CoGe$_3$Ti$_4$(101) [#140], 6.6 Å film by HSE06 → electronic density of states near the Fermi level (within about 0.2 eV) 0.596 states/eV per atom
GeSb$_2$Ti$_5$(101) [#140], 11.5 Å film by r2SCAN+D3(BJ)-ATM → E$_{vac}$ − E$_F$ 3.9 eV
scheelite-type CaMoO$_4$ [#88] by PBEsol → volume 13 Å3/atom [experimental value: volume = 12.99 Å³/atom (298 K, diffraction)]
Mo$_2$SeTe$_7$Ti$_2$ [#156], Bi$_\text{Te}$ defect (site 2 of 7), 1 in 21 by optB88-vdW → electronic density of states near the Fermi level (within about 0.4 eV) 0.449 states/eV per atom
BaCu$_4$P$_2$(10$\bar{1}$1) [#166], 6.9 Å film by LDA (remark: doubtful: the cells may differ in a second way, such as a distortion that only some of them made, so their differences needn't come from the stated change) → electronic density of states near the Fermi level (within about 0.2 eV) 0.236 states/eV per atom
Al$_4$PtRh$_3$ [#229] by r2SCAN → volume 14 Å3/atom
Bi$_2$MoO$_6$ [#136], P$_\text{Bi}$ defect, 1 in 8 by HSE06 → computed widest band gap in the vicinity of the Fermi level 1.841 eV, computed electronic gap between occupied and empty levels 1.841 eV [experimental value: undoped Bi2MoO6 (Pca21): band gap = 2.7 eV (approximate value)]
Ge$_5$SiSn$_2$ [#6], neutral Va$_\text{Sn}$ defect (next to 2 Ge and 2 Si), 32-atom cell, from the pure elements by PBEsol → formation enthalpy 2.8 eV
MgHgI2 [R-3m], (11-20) surface, 10.2 Å film by LDA (remark: doubtful: it includes the strain energy of another functional's geometry) → surface energy per unit area 0.1 J/m2
Ba3SnN [P63/mmc], neutral Sn vacancy, 30-atom cell, from the pure elements by r2SCAN → formation enthalpy 0.9 eV
Mg5La6Ag [Cmmm], neutral Ag-on-La antisite (14-fold site), 36-atom cell, from the pure elements by r2SCAN+SOC (remark: doubtful: it includes the strain energy of another functional's geometry) → formation enthalpy 1.1 eV
AuC$_2$Hf$_4$P(11$\bar{2}$0) [#187], 8.3 Å film by HSE06 → computed band-gap energy 0.0 eV